DFT results

At the r2SCAN level, Sc3Zr2Ga3 in P63/mcm shows an atomic volume of 21 Å^3/atom.

According to r2SCAN+rVV10, SrCa2F6 in Immm, #71 has a ΔHf of -4.3 eV atom⁻¹.

At the r2SCAN+rVV10 level, Ba(OH)2 in Cm, #8 shows an atomic volume of 14 Å^3/atom. Measurements on Ba(OH)2 (P21/c) find a volume of 12.54 Å³/atom (300 K, diffraction).

At the r2SCAN level, Sr4Mn2O7 in C2/m, #12 shows a magnetization M of 0.0 μB/atom.

At the r2SCAN level, EuGa2H8 in C2/m, #12 shows a magnetization M of 0.6 μB/atom.

At the HSEsol level, AgAlS2 in R-3m, #166 shows an atomic volume of 17 Å^3/atom. Experimentally, AgAlS2 (P3m1) has a volume of 18.14 Å³/atom (diffraction).

At the r2SCAN level, YThMo2N6 in Imm2 shows a magnetization M of 0.0 μB/atom.

At the r2SCAN level, TlCo2ScSe4 in P-3m1, #164 shows a net magnetisation per magnetic atom with non-collinear spins allowed of 0.00 Bohr magnetons.